Computed values

HSE gives C14H20Cl2N4O4 (P-1, triclinic) a theoretical least direct gap of 3.74 eV and a theoretical band gap with spin-orbit coupling of 3.68 eV.

HSE predicts that WO3N2H4 (P3221, trigonal) has a theoretical least direct gap of 4.79 eV, a theoretical band gap with spin-orbit coupling of 4.52 eV and a theoretical least direct gap with spin-orbit coupling of 4.62 eV.

GW (G₀W₀@r2SCAN) gives CaPO3F·2H2O (P-1, triclinic) a theoretical least direct gap of 9.14 eV, a quasiparticle weight at valence top of 0.82 and a quasiparticle weight at conduction bottom of 0.88.

HSE predicts that Fr2NaCu2Cl6 (C2/m, monoclinic) has a theoretical least direct gap of 0.42 eV.

r2SCAN+rVV10 predicts that Na2ZrTeSe2 (C2/m, monoclinic) has a theoretical least direct gap of 1.59 eV and a theoretical band gap with spin-orbit coupling of 1.09 eV.

HSE gives Ba4LuRe2O12 (R-3m, rhombohedral) a theoretical least direct gap of 0.23 eV.

HSE predicts that BiCuSnSe3 (P21/m) has a theoretical least direct gap of 1.19 eV, a theoretical band gap with spin-orbit coupling of 0.64 eV and a theoretical least direct gap with spin-orbit coupling of 0.81 eV.

HSE gives PbMnVCl6 (P-31c, trigonal) a theoretical least direct gap of 3.43 eV and a theoretical band gap with spin-orbit coupling of 2.65 eV.

r2SCAN+rVV10 predicts that LiGeN (P63mc, hexagonal) has a theoretical least direct gap of 2.80 eV.

HSE predicts that YCuF5 (C2/c, monoclinic) has a theoretical least direct gap of 5.05 eV.

HSE gives monoclinic GaAlO3 a theoretical least direct gap of 5.21 eV and a theoretical band gap with spin-orbit coupling of 5.14 eV. Experimentally, GaAlO3 (alloy, R-3c) has a band gap of 6.45 eV (film, XPS energy-loss onset).

HSE predicts that RbTiF5 (Imma, orthorhombic) has a theoretical least direct gap of 6.25 eV and a theoretical band gap with spin-orbit coupling of 6.25 eV.

HSE predicts that C32H22As2N4O2 (P-1, triclinic) has a theoretical least direct gap of 3.93 eV and a theoretical band gap with spin-orbit coupling of 3.92 eV.

HSE gives EuFeOSe (Cmc21, orthorhombic) a theoretical least direct gap of 1.78 eV.

r²SCAN gives Ca3Si2O6(OH)2·2H2O (Cc, monoclinic) a theoretical least direct gap of 5.52 eV.

HSE gives C17H11NO (Pc) a theoretical least direct gap of 2.40 eV and a theoretical band gap with spin-orbit coupling of 2.37 eV.

HSE predicts that BaZn2Hf2O7 (I4/mmm, tetragonal) has a theoretical least direct gap of 5.10 eV, a theoretical band gap with spin-orbit coupling of 4.63 eV and a theoretical least direct gap with spin-orbit coupling of 5.02 eV.

HSE predicts that KCaPO4 (Pnma, orthorhombic) has a theoretical least direct gap of 7.22 eV and a theoretical band gap with spin-orbit coupling of 7.22 eV.

HSE gives Cu2ZnSiTe2Se2 (C2, monoclinic) a theoretical least direct gap of 1.36 eV, a theoretical band gap with spin-orbit coupling of 1.21 eV and a theoretical least direct gap with spin-orbit coupling of 1.21 eV.

HSE predicts that RbAgSbCl6 (P312, trigonal) has a theoretical least direct gap of 0.99 eV and a theoretical band gap with spin-orbit coupling of 0.95 eV.

HSE predicts that CaMnGe2O6 (C2/c) has a theoretical least direct gap of 3.18 eV.

HSE predicts that Na2Ba2B10O17(OH)2 (C2, monoclinic) has a theoretical least direct gap of 6.62 eV and a theoretical band gap with spin-orbit coupling of 6.62 eV.

r2SCAN+U gives CsCeTa2O7 (P4/mmm, tetragonal) a theoretical least direct gap of 1.28 eV and a theoretical band gap with spin-orbit coupling of 1.21 eV.

HSE gives BaBiBO4 (P21/m) a theoretical least direct gap of 3.86 eV, a theoretical band gap with spin-orbit coupling of 3.56 eV and a theoretical least direct gap with spin-orbit coupling of 3.66 eV.

HSE predicts that SrNiF6 (R-3m, rhombohedral) has a theoretical least direct gap of 3.93 eV and a theoretical band gap with spin-orbit coupling of 3.92 eV.

HSE gives ordered Hg0.5Cd0.5Se (R3m, rhombohedral) a theoretical least direct gap of 0.53 eV, a theoretical band gap with spin-orbit coupling of 0.41 eV and a theoretical least direct gap with spin-orbit coupling of 0.41 eV.

HSE gives C6H7N3O (C2/c, monoclinic) a theoretical least direct gap of 3.72 eV and a theoretical band gap with spin-orbit coupling of 3.63 eV.

HSE predicts that HgNiPaSe3 (P-1, triclinic) has a theoretical least direct gap of 1.22 eV and a theoretical band gap with spin-orbit coupling of 1.15 eV.

r2SCAN+rVV10 predicts that FrNa4I5 (C2/m, monoclinic) has a theoretical least direct gap of 3.93 eV, a theoretical band gap with spin-orbit coupling of 3.62 eV and a theoretical least direct gap with spin-orbit coupling of 3.62 eV.

HSE gives TiGeO3 (R-3, rhombohedral) a theoretical least direct gap of 2.30 eV and a theoretical band gap with spin-orbit coupling of 1.84 eV.

HSE predicts that C11H9CdN7O4 (P-1, triclinic) has a theoretical least direct gap of 4.16 eV and a theoretical band gap with spin-orbit coupling of 4.14 eV.

HSE predicts that Ba4As2Se (Fd-3m, cubic) has a theoretical least direct gap of 1.65 eV and a theoretical band gap with spin-orbit coupling of 1.60 eV.